Q: What does DD-r2SCANH with spin-orbit coupling give for CsLi₃Cl₄ (I4̄m2)?
A: The calculated band gap is 9.09 eV.

Q: What does r2SCAN+U give for wolframite-type MgMoO4 (P2/c)?
A: The calculated band gap is 3.00 eV.
In the lab, MgMoO4 (C2/m) shows a band gap of 4.97 eV (single crystal, optical absorption edge).

Task: estimate the DFT-r2SCAN result for K2CaTa2O7 (I4/mmm).
Answer: calculated band gap 2.59 eV

Task: estimate the DFT-r2SCAN result for Mn₂Cr₄Se₇S (R3m).
Answer: calculated band gap 0.64 eV

Q: What does DFT-r2SCAN give for La₃Pd₃ZnP₂ (P6₃/mmc)?
A: The calculated band gap is 0.00 eV.

Q: What does r2SCAN+U give for CrTiO3(OH) (Pmc21)?
A: The calculated band gap is 2.38 eV.

Q: What does DD-r2SCANH with spin-orbit coupling give for HfTiN₂Cl₂ (P2₁/m)?
A: The calculated band gap is 2.46 eV.

Task: estimate the DFT-r2SCAN result for Ti₅Al₃ (I4/mmm).
Answer: calculated band gap 0.00 eV

Task: estimate the DD-r2SCANH with spin-orbit coupling result for wurtzite-stannite Cu₂CdGeS₄.
Answer: calculated band gap 1.68 eV
As measured, Cu2CdGeS4 (Pmn21) has a band gap of 2.04 eV (powder, external quantum efficiency edge).

Task: estimate the DFT-r2SCAN result for Ni₃Ga₃Ge₄ (Im3̄m) (NSP calculation).
Answer: calculated band gap 0.00 eV

Q: What does r2SCAN+rVV10 give for LiThAsTe (R3m)?
A: The calculated band gap is 1.40 eV.

Task: estimate the DFT-r2SCAN result for Sc3Rh4Ge4 (Immm).
Answer: calculated band gap 0.00 eV

Q: What does DFT-PBE give for PbSnS₃ (Pnma)?
A: The calculated band gap is 1.08 eV.
Experimentally, it has a band gap of 1.05 eV (orthorhombic).

Task: estimate the r2SCANh result for wurtzite GaP (P63mc).
Answer: calculated band gap 2.24 eV
As measured, GaP (P63mc) has a band gap of 2.19 eV (nanostructure, film, 10 K, photoluminescence excitation).

Task: estimate the DFT-r2SCAN result for Ir₂RuSi (Pnma).
Answer: calculated band gap 0.00 eV

Task: estimate the an optimally tuned hybrid with spin-orbit coupling result for cubic CsCaCl₃.
Answer: calculated band gap 8.97 eV